First-principles data

Task: estimate the hybrid DFT (HSE06) result for a (101)-oriented surface of tetragonal Ag$_2$HgI$_4$ (silver tetraiodomercurate(II)) (I$\bar{4}$2m) (5.7 Å slab).
Answer: ionization energy 6.61 eV

Q: What does DFT (r2SCAN) give for a (010)-oriented surface of orthorhombic Hg$_3$SeTe$_2$ (Imm2) (20.3 Å slab)?
A: The ionization energy is 5.08 eV.

Q: What does hybrid DFT (HSE06) give for a (100)-oriented surface of monoclinic Mg$_2$C$_3$ (dimagnesium tricarbide) (C2/m) (9.3 Å slab)?
A: The ionization energy is 4.47 eV.

In experiments on GaSe (P-6m2), the ionisation energy is 5.4 eV (ultraviolet photoemission in ultrahigh vacuum).
Q: What does r2SCAN+D3(BJ) give for an isolated sheet of gamma′-gallium(II) selenide (1-layer slab)?
A: The ionization energy is 6.02 eV.

Task: estimate the HSEsol result for a (100)-oriented surface of monoclinic Zn$_3$MgO$_4$ (C2/m) (11.0 Å slab).
Answer: ionization energy 6.88 eV

Task: estimate the HISS+SOC result for a (010)-oriented surface of monoclinic GaCdAgTe$_3$ (Cm) (8.9 Å slab).
Answer: ionization energy 5.74 eV

Task: estimate the r2SCAN+rVV10 result for an isolated sheet of monoclinic RhInBr$_6$ (C2) (layer count 2).
Answer: ionization energy 6.83 eV

Experiment gives SiO2 (amorphous) an ionisation energy of 9.4 eV.
Q: What does DFT (PBEsol) give for a (001)-oriented surface of monoclinic SiO$_2$ (silicon dioxide) (P2$_1$/c) (12.3 Å slab)?
A: The ionization energy is 8.31 eV.

Q: What does DFT (r2SCAN) give for the (100) surface of CsPb2F5 (I4/mmm) (7.1 Å film) (remark: doubtful: the cell's symmetry or starting geometry may have kept it from a lower structure)?
A: The ionization energy is 5.01 eV.

Q: What does DFT (PBEsol) give for a (11$\bar{2}$0)-oriented surface of trigonal Zn$_3$HgS$_4$ (P3m1) (3.9 Å slab)?
A: The ionization energy is 6.02 eV.

Task: estimate the HISS+SOC result for a (100) surface slab of CsHSe (≈10-Å-thick layer with the outermost Cs substituted by Tl, indices in the ordered crystal's lattice basis).
Answer: ionization energy 5.49 eV

Task: estimate the HISS result for a (001) surface slab of BiRuPb$_2$O$_6$ (≈8-Å-thick layer with the outermost Pb substituted by Sr, indices in the ordered crystal's lattice basis).
Answer: ionization energy 4.39 eV